DFT results

- Fr2ScInCl6 (space group Fm-3m), neutral Fr interstitial, 30-atom cell, from the pure elements: SCAN+rVV10 (remark: doubtful: it includes the strain energy of another functional's geometry) energy of formation 1.39 eV
- SiSn(001) (space group #69), H-terminated 21.9 Å slab: r2SCAN+SOC (remark: doubtful: it includes the strain energy of another functional's geometry) excess energy per unit surface area vs. the bulk and free H2 molecules 0.820 J/m2
- GaInNAs (space group #25), neutral Ga vacancy (V_Ga), periodic cell with 32 atoms: vdW-DF-cx average DOS within approximately ±0.4 eV of the Fermi level 0.208 states/eV per atom
- SnMgKCsS4 (space group #23): MACE-MPA-0 (machine-learned potential) average volume per atom 29.1 Å³/atom
- HfTiS4, Nb substituting for Hf in a sheet, 1 in 6: mBEEF (remark: doubtful: it includes the strain energy of another functional's geometry) ΔE_sub 2.25 eV
- BiRu2O6 (space group #162): PBEsol+DMFT largest long-lived d-shell local moment in the paramagnetic state 1.499 Bohr magnetons, maximum short-time (τ = 0) d-shell moment 2.059 Bohr magnetons
- ScPt2Zn3 (space group P6/mmm): r2SCAN lattice constant a 5.109 Å, length of lattice vector c 4.275 Å
- ZrHfO4 (space group #31): HSE06 photon energy at which the absorption coefficient reaches 10 μm⁻¹ 6.108 eV, reflectivity at 589 nm 15.31 %, n at 589 nm 2.286, 589 nm extinction coefficient 0.000, n at 193 nm 3.135, 193 nm extinction coefficient 0.304
- Lu2SeS (space group P4/mmm): HSE06 computed electronic band gap 0.00 eV
- Sn2TiO4 (space group P42/mbc), Zr substituting for Sn, 1 in 8: HSE06 (remark: doubtful) computed widest band gap in the vicinity of the Fermi level 1.149 eV; vs experiment: undoped Sn2TiO4 (P42/mbc): band gap 1.5 eV (powder, surface photovoltage spectroscopy)
- B20 NiSi (space group #198), In incorporated on the Si sublattice (In_Si), 1/16 substitution: PET-MAD-S 1.6 (machine-learned potential) ΔE_sub 0.62 eV
- CrB-type NbB(100) (space group #63), 4.9-Å-thick slab: r2SCAN mean nearest-neighbor separation 2.062 Å, slab thickness between the outermost nuclei 3.123 Å, smallest interatomic separation 1.765 Å
- AgYSe2(11-20) (space group #164), 16.1-Å-thick slab: mBEEF ionization potential 5.61 eV
- ZrGeSeTe3 (space group #36), free-standing 2D crystal, number of layers: 2: HSE06+D3 mean nearest-neighbor separation 2.628 Å, thickness excluding van der Waals radii 16.29 Å, average spacing between adjacent layers 8.677 Å
- Rb2O, (10-10) film, about 14 Å thick, with K for the outermost Rb: r2SCAN electron affinity 1.35 eV
- TcSi (space group P213), Pb substituting for Si, 1 in 16: r2SCAN-L average DOS within approximately ±0.4 eV of the Fermi level 0.715 states/eV per atom